Task: estimate the WC result for tetragonal WMoO6 [#99].
Answer: E_f -2.1 eV atom⁻¹

Task: estimate the MS2 result for hexagonal HfVN2 [#187] (remark: doubtful: it includes the strain energy of another functional's geometry).
Answer: E_f -1.3 eV atom⁻¹

Q: What does PBE give for hexagonal Sc2Co2N3Cl3 [#187] (remark: not the ground state)?
A: The E_f is -0.6 eV atom⁻¹.

Q: What does PBEsol give for CaIrO3-type Ga2O3 [Cmcm]?
A: The E_f is -1.7 eV atom⁻¹.
Experimentally, Ga2O3 (C2/m) has a formation enthalpy of -1079.5 kJ/mol.

Task: estimate the r²SCAN+rVV10 result for TaMoN2Cl2 [P-6m2] (remark: doubtful: it includes the strain energy of another functional's geometry).
Answer: E_f -0.4 eV atom⁻¹

Task: estimate the LDA result for ScVNi2 [P4/mmm] (remark: doubtful: it includes the strain energy of another functional's geometry).
Answer: E_f -0.2 eV atom⁻¹

Task: estimate the r2SCAN result for alpha-NiS [P63/mmc] (started as P-3m1).
Answer: E_f -0.4 eV atom⁻¹
In experiments on it, the formation enthalpy is -92.8 kJ/mol (NiAs type, 298 K).

Q: What does LDA give for trigonal Co2NiAl6 [#164]?
A: The E_f is -0.4 eV atom⁻¹.

Q: What does PBEsol give for rhombohedral NaSbSeTe [#160]?
A: The E_f is -0.6 eV atom⁻¹.

Task: estimate the r2SCAN result for hexagonal Pt6Ge2Si [#174].
Answer: E_f -0.5 eV atom⁻¹

Task: estimate the revPBE result for Ag3NbSe4 [Ima2] (remark: doubtful: it includes the strain energy of another functional's geometry).
Answer: E_f -0.2 eV atom⁻¹

Task: estimate the PET-OMat-S (machine-learned potential) result for β-Ni3Sb [Fm-3m].
Answer: E_f -0.1 eV atom⁻¹
When Ni3Sb (δ, Pmmn) is measured, the formation enthalpy is -75.3 kJ/mol.

Task: estimate the PET-OMat-S (machine-learned potential) result for monoclinic Ag3SiP7 [#11].
Answer: E_f 0.0 eV atom⁻¹

Q: What does LDA give for MoSn2 [P6222] (remark: doubtful: it includes the strain energy of another functional's geometry)?
A: The E_f is 0.1 eV atom⁻¹.

Task: estimate the PET-MAD-S 1.6+D3(BJ) (machine-learned potential) result for orthorhombic Al4PAs2Sb [#38].
Answer: E_f -0.5 eV atom⁻¹

Task: estimate the optB88-vdW result for orthorhombic WCoPtNi [#47] (remark: doubtful: it includes the strain energy of another functional's geometry).
Answer: E_f 0.0 eV atom⁻¹

Q: What does PET-OMAD-S (machine-learned potential) give for a two-dimensional structure of TaWS2Te2?
A: The E_f is -0.6 eV atom⁻¹.

Q: What does SevenNet-0 (machine-learned potential) give for orthorhombic La2AuGe3Si3 [#38]?
A: The E_f is -0.4 eV atom⁻¹.

Task: estimate the PBE result for monoclinic SnWO5 [#6] (remark: doubtful: it includes the strain energy of another functional's geometry).
Answer: E_f -1.8 eV atom⁻¹

Task: estimate the PBEsol result for w-BN [P63mc].
Answer: E_f -1.4 eV atom⁻¹
Measurements on it find a formation enthalpy of -262 kJ/mol (w-BN (wurtzitic), 298 K, derived from measured w-BN to h-BN transformation enthalpy, differential scanning calorimetry).

Task: estimate the PBE result for MnP-type PtGe [Pnma].
Answer: E_f -0.5 eV atom⁻¹
As measured, it has a formation enthalpy of -90.79 kJ/mol (direct synthesis calorimetry).

Q: What does PBE give for tetragonal ZrSiC2 [#115] (remark: doubtful: it includes the strain energy of another functional's geometry)?
A: The E_f is 0.0 eV atom⁻¹.

Task: estimate the PBE result for Ti2ScAlO6 [P4/mmm].
Answer: E_f -2.1 eV atom⁻¹

Q: What does MACE-MPA-0 (machine-learned potential) give for tetragonal HfZrSi2O8 [#115]?
A: The E_f is -2.7 eV atom⁻¹.